DFT results

formula & space group & system & theory & result & experimental value \\
\hline
CdSn$_3$S$_4$ & Pm-3m & - & LDA+SOC & density of states within about 0.2 eV of the Fermi energy 0.168 states/eV per atom & - \\
InGaMgO4 & R3m & - & SevenNet-l3i5 (machine-learned potential) & mean atomic volume 12.1 Å3/atom & - \\
Sc$_3$S$_4$ & C2/m & -0.75% isotropic strain within the (010) plane & DFT-r2SCAN & mean atomic volume 20.0 Å3/atom & - \\
MnPt & P4/mmm & +1% isotropic strain within the (100) plane & DFT-HSE06 & calculated energy band gap 0.00 eV & unstrained MnPt (P4/mmm): band gap 0 eV (metallic, no gap) \\
BiUTe & P4/nmm & +3% isotropic strain within the (001) plane & DFT-PBEsol & ε$_⊥$ (normal to the (001) plane) -1.413 % & - \\
Al$_5$CuAgIr & P3m1 & - & SCAN & density of states within about 0.2 eV of the Fermi energy 0.317 states/eV per atom & - \\
Li$_3$SbSe$_4$ & I4/mmm & - & LAK & density of states within about 0.2 eV of the Fermi energy 0.575 states/eV per atom & - \\
rhombohedral graphite (C) & R-3m & +1% uniaxial strain along [11-20] & r2SCAN+rVV10 & mean atomic volume 8.8 Å3/atom & unstrained C (R-3m): volume 8.74 Å³/atom (diffraction) \\
CuAg$_8$Sb$_3$ & P3m1 & - & DFT-HSE06 & calculated energy band gap 0.00 eV & - \\
ZrScP$_2$ & P4/mmm & - & PET-OMAD-S (machine-learned potential) & lowest zone-center optical phonon frequency (negative if imaginary) 131.8 cm^-1 & - \\
Ga$_4$NPSb$_2$ & R3m & - & DFT-r2SCAN & lattice parameter along the a axis 3.957 Å; c 39.17 Å; crystal density 5.322 g/cm³; mean distance to the closest neighbouring atom 2.311 Å & - \\
W$_3$NbS$_7$Te & P3m1 & - & rVV10 & density of states within about 0.4 eV of the Fermi energy 0.236 states/eV per atom & - \\
PdRuTi$_6$ & Pm-3 & - & DFT-r2SCAN & formation energy -0.31 eV per atom & - \\
Al$_3$Ni$_3$PtCo & Amm2 & - & DFT-HSE06 & formation energy -0.47 eV per atom & - \\
NiPtFe$_6$ & P4/mmm & P4/mmm site ordering, fraction of unlike pairs = 67% & DFT-r2SCAN & net spin moment 2.31 μB per atom & - \\
Pd$_2$Ni$_2$Co & I4/mmm & - & DFT-r2SCAN & mean atomic volume 12.4 Å3/atom & - \\